{"formula": "tetragonal barium copper molybdenum selenide (Ba2CuMoSe6)", "sg": "I4/m", "xc": "r²SCAN+rVV10", "spin polarization near the Fermi level [%]": 80.25, "largest on-site spin moment [μ_B]": 1.379}
{"formula": "orthorhombic barium calcium zirconium oxide (BaCaZr2O6)", "sg": "Imm2", "case": "-2.25% [100] uniaxial strain, lateral dimensions fixed", "xc": "PBE", "⟨dNN⟩ [Å]": 2.175, "shortest center-to-vertex distance in the O coordination polyhedron [Å]": 2.077, "longest O–neighbour distance in the first coordination sphere [Å]": 2.147}
{"formula": "Sc2InN3", "sg": "P-3m1", "xc": "MACE-MPA-0 (machine-learned potential)", "energy measured from that of the C2/m ordering with an unlike-pair fraction of 50% [meV per atom]": 11.92}
{"formula": "cubic gallium arsenide", "xc": "PBE", "isotropic shear modulus μ (Hill approximation) [GPa]": 39.58, "Hill-averaged Young's modulus [GPa]": 97.91, "C11 [GPa]": 99.33, "C12 [GPa]": 43.35, "C44 [GPa]": 49.93, "ν (Hill average)": 0.237, "experiment": "shear modulus = 46.6 GPa, Young's modulus = 116 GPa, C11 = 119 GPa (300 K), C12 = 53.72 GPa (β-ZnS type, single crystal, 298 K), C44 = 59.5 GPa (cubic), Poisson's ratio = 0.24"}
{"formula": "Sn2CGe", "sg": "Pmm2", "xc": "PBE", "electronic DOS in a window of about ±0.2 eV centered on the Fermi energy [states/eV per atom]": 0.453}
{"formula": "19H-silicon carbide", "xc": "LAK", "remark": "doubtful: it includes the strain energy of another functional's geometry", "heat of formation [eV atom⁻¹]": -0.30, "experiment": "SiC (phase not stated): formation enthalpy = -65.3 kJ/mol (298 K, marked uncertain)"}
{"formula": "rhombohedral ScAlO3 (scandium aluminate)", "sg": "R32", "case": "+1% strain applied along the [0001] axis", "xc": "PBEsol", "a-axis lattice constant [Å]": 5.057, "unit cell dimension c [Å]": 13.70, "density [g/cc]": 3.938, "⟨dNN⟩ [Å]": 1.959, "shortest center-to-vertex distance in the O coordination polyhedron [Å]": 1.912, "longest O–neighbour distance in the first coordination sphere [Å]": 2.014, "experiment": "unstrained ScAlO3 (perovskite, Pnma): density = 4.28 g/cm³"}
{"formula": "Sb2Te3 (antimony telluride)", "case": "2D sheet", "xc": "PBE", "E_vac − E_VBM [eV]": 4.92}
{"formula": "orthorhombic MgSeO4 (magnesium selenate)", "sg": "Cmcm", "xc": "PBE", "atomic volume [Å^3/atom]": 12.8}
{"formula": "Sc2Ru3Fe3C2", "sg": "P-4m2", "xc": "PBE", "lowest ω_opt(Γ) (< 0 if imaginary) [cm⁻¹]": 114.8}
{"formula": "orthorhombic W-Mo-Ir-Ag compound WMoIrAg", "sg": "Pmm2", "case": "-0.8% strain applied along the [100] axis", "xc": "LDA", "atomic volume [Å^3/atom]": 14.8}
{"formula": "orthorhombic niobium molybdenum nitride (NbMoN2)", "sg": "Pmm2", "xc": "LDA", "electronic DOS in a window of about ±0.2 eV centered on the Fermi energy [states/eV per atom]": 0.382, "mean Fermi speed [10⁵ m/s]": 4.675}